DFT results

CaZn2Sb2 (P-3m1); r2SCAN+rVV10; volume per atom: 25 Å3/atom [experiment: volume = 25.50 Å³/atom (diffraction)]
Na3As (Fm-3m), temperature: 300; PET-OMAD, anharmonic (SCPH), static frequency at 300 K (on a structure that the potential relaxed and DFT didn't); static frequency of the lowest-lying zone-centre optic mode at 300 K by SCPH with a machine-learning interatomic potential: 90 cm⁻¹
ZrTc2 (Fd-3m, #227), wavelength: 633, thickness: 10; PBEsol, for the best-conducting or the mean polarisation; energy of the first plasmon for the polarisation of highest conductivity or averaged over polarisations: 10.61 eV
Mo2P3 (P-6m2, #187); a learned potential, at 300 K with vibrations, on a structure that the potential relaxed and DFT didn't; MLIP atomic volume at 300 K with phonon contributions: 15.45 Å3/atom
MgBC (P63/mmc, #194); r²SCAN; ΔEf: 0.0 eV/atom
Sr2PdH6 (Fmmm); r²SCAN; ΔEf: -0.5 eV/atom
Chevrel-phase NaMo6Se8, wavelength: 555, thickness: 200; PBEsol, for the best-conducting or the mean polarisation (remark: above a zero of ε1 at 0.23 eV that is too damped to count); energy of the first plasmon for the polarisation of highest conductivity or averaged over polarisations: 21.57 eV
beta-Ni3Sb, compare: mixture; PBEsol against the same mixture; PBEsol decomposition energy ΔE_decomp (compound minus competing-phase mixture): 23 meV atom⁻¹
OsAsP (P2/m, #10); HSE06; computed energy gap: 1.1 eV
ScBe12 (I4/mmm, #139); r²SCAN; volume per atom: 9 Å3/atom
Pb3MgNb2O9 (C2/m, #12); HSE06; computed energy gap: 3.3 eV [experiment: Pb3MgNb2O9 (alloy, Pm-3m): band gap = 3.41 eV (spectroscopic ellipsometry)]
IrZn2 (P4/mmm); r²SCAN; magnetization M: 0.0 Bohr magnetons per atom
K5Br7 (C2/m, #12); HISS; HISS-predicted energy gap: 3.78 eV; computed smallest vertical gap relative to the band gap Eg, both from HISS: 0.07 eV
HTeO2F (P212121, #19); r2SCAN+D4; ΔEf: -1.4 eV/atom
AgNbCl6 (R-3, #148); r2SCAN+rVV10; volume per atom: 24 Å3/atom
Pb3TeO4I2 (Amm2); r²SCAN; volume per atom: 23 Å3/atom
LaPtAs (I41md, #109); a learned potential, which relaxed it where DFT didn't; MLFF-relaxed volume: 22.16 Å3/atom; MLIP formation energy of the MLIP-relaxed structure: -1.366 eV/atom; energy above the convex hull after relaxation with a machine-learned potential alone: 23 meV atom⁻¹
CrSBr (I41md, #109); r2SCAN+rVV10; magnetization M: 1.0 Bohr magnetons per atom [experiment: CrSBr (orthorhombic layered van der Waals, Pmmn): saturation moment per atom = 0.9167 μB (single crystal, in a saturating field, magnetization)]
TlIn3Br4 (Pmmn, #59); r²SCAN; me*: 0.28 m₀
Lu2ZrSb2 (P4/nmm); PBEsol, from the Fermi surface; mean intraband plasma frequency: 2.75 eV
Sc2WO6 (P21212, #18); DD-r2SCANH with spin-orbit coupling; offset of the lowest direct gap above the band gap computed with DD-r²SCANH: 0.04 eV
TlMo2N4 (I-4, #82); r²SCAN; magnetization M: 0.0 Bohr magnetons per atom
Ba2GaSbS5 (Pnma, #62); r2SCAN+rVV10 with independent particles and HSE06's gap, where absorption reaches 1 per μm; optical absorption edge taken at α = 1 μm⁻¹: 3.16 eV
SrGa2ThO6 (R3, #146); r²SCAN; ε∞: 4.42; lowest zone-center optical phonon frequency: -72 cm⁻¹; top of the phonon spectrum at Γ with the LO–TO correction applied: 728 cm⁻¹
PbSnI4 (Pmm2, #25); r2SCAN+rVV10; ρ: 5.44 g/cc; energy relative to competing phases: 37 meV atom⁻¹; cohesive energy (E_coh): 2.63 eV/atom
Sr2MgMoO6 (I4/m, #87); r2SCAN with independent particles and HSE06's gap, where absorption reaches 1 per μm; optical absorption edge taken at α = 1 μm⁻¹: 3.80 eV
Hg2Sb3Cl (C2/c); r²SCAN; ε∞: 12.60
CdI2-type MgI2; r2SCAN+rVV10; maximum zone-center phonon frequency without the nonanalytic correction: 264 cm⁻¹; scattering efficiency S of the strongest band at Raman shifts from 120 to 400 cm⁻¹: 0.0 10⁻⁹ per cm and steradian; differential Raman cross-section per unit volume summed over all non-LO lines between 120 and 400 cm⁻¹: 0.0 10⁻⁹ per cm and steradian
proton-ordered ice Ic (H2O); r2SCAN, for one domain at 0 K; unsigned longitudinal piezoelectric modulus d in the c direction: 24.6 pC/N
Zr3Co3Sb4 (Fdd2); r²SCAN; magnetization M: 0.1 Bohr magnetons per atom
K2Sr(SO4)2 (R-3m); r²SCAN; ΔEf: -2.2 eV/atom
NbTe4I (C2/c, #15); r2SCAN+D4; DOS effective mass of electrons mde: 2.29 m₀; smallest vertical gap to the next band up among states near the conduction band edge: 0.57 eV; effective electron mass mn* in the direction of lowest mass: 0.36 m₀; largest principal value of the conduction-band effective mass tensor: 2.26 m₀; energy separation to the next conduction band at the CBM: 1.19 eV; m*_DOS,h: 1.12 m₀